Q: What does HSE06 give for tetragonal LaBi2O4Cl in P4/mmm ((001) plane strained biaxially by -0.5%)?
A: The calculated Eg^dir is 2.779 eV, the direction-averaged hole mass mh (harmonic mean) is 0.921 m₀ and the median energy of optical transitions is 7.512 eV.
In the lab, unstrained LaBi2O4Cl (P21/c) shows a band gap of 2.79 eV (powder, optical absorption edge).

Q: What does HSE12 give for trigonal Li3LuAs2 in P-3m1?
A: The calculated Eg^dir is 2.214 eV and the direction-averaged hole mass mh (harmonic mean) is 0.259 m₀.